| Compound | Space group | Case | expt. | Functional | Remark | Mean atomic volume [Å³ per atom] |
|---|---|---|---|---|---|---|
| CH4N2S | P21/c | at 4 GPa | CH4N2S (P21/c) at ambient pressure: volume 11.88 Å³/atom (diffraction) | HSE06+D3 | - | 9.8 |
| copper cadmium germanium sulfide | P1 | - | Cu2CdGeS4 (Pmn21): volume 19.85 Å³/atom (diffraction) | HSE06 | - | 20.1 |
| Sn3Pb3Se5Te | P4mm | - | - | r²SCAN | - | 29.8 |
| Mn6GaGe | P4/mmm | +1% biaxial strain in the (100) plane | - | HSE06 | doubtful | 16.5 |